DFT results

Measurements on unstrained ZnBi2O6 (P42/mnm) find a band gap of 1.7 eV (powder, optical band gap). ZnBi2O6 (zinc bismuth oxide) (space group Pmn21) (uniaxial strain ε = -2.4% along [010]) was studied in DFT-r2SCAN, where its calculated Eg equals 0.19 eV.

Within DFT-PBE, PbFCl-type zirconium oxysulfide ((001) plane strained biaxially by -0.75%) (remark: doubtful) is found to have a static dielectric constant κ of 22.5.